DFT results

Within DFT (PBEsol), CaN2Zn2 (space group P-3m1, #164) is found to have an E_form of -0.50 eV/atom.

Within DFT (PBE), Cd4Se3Te (space group P3m1) (-1.2% biaxial strain in the (0001) plane) is found to have a lattice parameter a of 4.407 angstrom, a c-axis lattice parameter of 14.72 angstrom, a ρ_calc of 5.460 g/cm3, an average nearest-neighbor distance of 2.700 angstrom, a shortest Se–neighbor distance in the first coordination shell of 2.674 angstrom and a longest Se bond length in the first coordination shell of 2.694 angstrom.

FeSi-type RuSi (space group P213) (-1.5% biaxial strain in the (001) plane) was studied in CHGNet 0.3.0 (machine-learned potential) (remark: without LO-TO splitting), where its ω_max(Γ) equals 226 cm-1.

Experimentally, MnS2 (pyrite, Pa-3) has an ordered moment of 5 μB (for Mn). MnS2 (space group Pa-3) (spins alternating (111) planes) was studied in DFT (PBEsol), where its near-Fermi-level density of states (DOS, window half-width ≈ 0.4 eV) equals 0.708 states/eV per atom, its largest local magnetic moment (spin contribution) equals 1.181 Bohr magnetons and its energy referenced to the solution from a ferromagnetic initial guess equals 17.27 meV per Mn atom.

N2OZr2 (space group I4/mmm, #139) was studied in r2SCAN meta-GGA (remark: doubtful), where its direction-averaged hole mass mh (harmonic mean) equals 0.754 m_e.

LiO6TaTe (space group Imma, #74) was studied in r2SCAN meta-GGA, where its ρ_calc equals 5.111 g/cm3, its average nearest-neighbor distance equals 1.990 angstrom, its lattice parameter a equals 7.210 angstrom, its unit-cell parameter b equals 7.241 angstrom, its c-axis lattice parameter equals 10.24 angstrom and its mean bond length between the Ta site and its 6 nearest neighbours equals 1.968 angstrom.

In experiments on Pb0.5Sr0.5TiO3 (alloy), the optical gap is 3.55 eV (film). O6PbSrTi2 (space group Pmm2, #25) was studied in DFT (PBEsol), where its computed band gap Eg equals 2.21 eV.

As measured, CdSe (P63mc) has a volume of 28.05 Å³/atom (diffraction). rock-salt CdSe (initial structure: rock salt) was studied in PBE+D3(BJ), where its average volume per atom equals 22.6 Å^3/atom.

orthorhombic tridymite (O2Si) (space group C2221, #20) ((001) plane strained biaxially by +1%) was studied in PBE+D3(BJ), where its strain energy equals 0.691 meV atom⁻¹ and its avg. in-plane stress (+ = tension) equals 0.807 GPa.

Within DFT (PBEsol), Co3Fe3Ni5Pt (space group Pm, #6) (-1.2% strain applied along the [001] axis) is found to have a magnetization M of 1.35 μB/atom.

In experiments on Fe2Si (phase not stated), the formation enthalpy is -0.269 eV/atom. Within DFT-LDA, Fe2Si (space group P63/mmc, #194) (remark: doubtful: it includes the strain energy of another functional's geometry) is found to have an E_form of -0.39 eV/atom.

Within DFT-LDA, MgO (space group Fm-3m, #225) (+3% strain applied along the [111] axis) is found to have a direction-averaged hole mass mh (harmonic mean) of 0.850 m_e, a strain energy of 8.580 meV atom⁻¹ and a uniaxial stress σ (positive in tension) of 10.53 GPa.

Within Stillinger-Weber (force field), ordered CdS0.375Te0.625 (space group P3m1, #156) (+2% strain applied along the [0001] axis) is found to have a strain energy of 2.754 meV atom⁻¹ and a uniaxial stress σ (positive in tension) of 1.456 GPa.

Cr4MgNiO8 (space group F-43m, #216) ((111) plane strained biaxially by +3.6%) was studied in rigid-ion Morse (force field), where its average volume per atom equals 11.0 Å^3/atom.

ordered Ge2.5Si0.5N4 (space group F-43m, #216) was studied in PET-OMat-S (machine-learned potential) (remark: without LO-TO splitting), where its ω_max(Γ) equals 814 cm-1.

Within SevenNet-0 (machine-learned potential), AlGaIn2O6 (space group Cm, #8) is found to have an average volume per atom of 11.7 Å^3/atom.

GaInSSe (space group P-6m2, #187) ((0001) plane strained biaxially by -1.5%) was studied in r²SCAN+D4, where its computed direct band gap equals 1.488 eV.

Within LAK, C2TiW (space group R-3m, #166) is found to have a computed band gap Eg of 0.00 eV.

Within DFT (PBE), ordered Mg0.5Zn0.5O (space group R3m, #160) ((0001) plane strained biaxially by +1%) is found to have a minimum optical phonon frequency ω_min at the Γ point (imaginary modes negative) of 120.5 cm-1 and a ⟨ε∞⟩ of 3.864.

Within rev-vdW-DF2, Al2AsB2N3 (space group Pmm2, #25) is found to have an average electron effective mass of 0.33 m_e.

La3BiAl2O9 (space group P4/mmm) was studied in DFT (PBEsol), where its computed band gap Eg equals 0.00 eV.

PbGeCS (space group P3m1) (-1.5% biaxial strain in the (0001) plane, other dimensions held) was studied in r²SCAN+D3(BJ) (remark: doubtful), where its near-Fermi-level density of states (DOS, window half-width ≈ 0.2 eV) equals 0.082 states/eV per atom.

FePdPt2 (space group I4/mmm, #139) was studied in PET-OMat-S (machine-learned potential), where its average volume per atom equals 14.8 Å^3/atom.

Within PBE+D3(BJ), Ti4S4Se3Te (space group P3m1) is found to have a ρ_calc of 4.724 g/cm3, an average nearest-neighbor distance of 2.509 angstrom, a lattice parameter a of 3.387 angstrom, a c-axis lattice parameter of 24.20 angstrom and a mean bond length between the Ti site and its 6 nearest neighbours of 2.523 angstrom.

Within DFT (PBE), CaMoO6Ti (space group P312, #149) (+1% strain applied along the [0001] axis) is found to have a strain energy of 0.347 meV atom⁻¹ and a uniaxial stress σ (positive in tension) of 0.854 GPa.

Experiment gives unstrained MgS4Sc2 (Fd-3m) a band gap of 3.0 eV (powder, 300 K, optical). MgS4Sc2 (space group Fd-3m, #227) ((001) plane strained biaxially by +1.5%) was studied in DFT (PBE), where its computed direct band gap equals 1.437 eV.

Within PET-OMat-S (machine-learned potential), CrO2Pt (space group C2/m, #12) (remark: doubtful) is found to have an average volume per atom of 11.7 Å^3/atom.

Within LAK, AsNbPTa (space group Imm2, #44) ((010) plane strained biaxially by -3.6%) is found to have a computed band gap Eg of 0.00 eV.

Within revPBE, a 2D sheet of CdGeO4Sn2 (remark: doubtful) is found to have an ionization potential of 4.35 eV.

Within DFT (PBE), Mn2MoO7Sn (space group Cm, #8) ((001) plane strained biaxially by +2%) is found to have a largest local magnetic moment (spin contribution) of 4.605 Bohr magnetons.

ClK4P (space group P-6m2, #187) was studied in GW (G0W0@PBE), where its computed direct band gap equals 1.223 eV.

AsH8Na2O10P (space group Pm, #6) (pressure: 6 GPa) was studied in DFT (PBEsol), where its direction-averaged hole mass mh (harmonic mean) equals 3.379 m_e.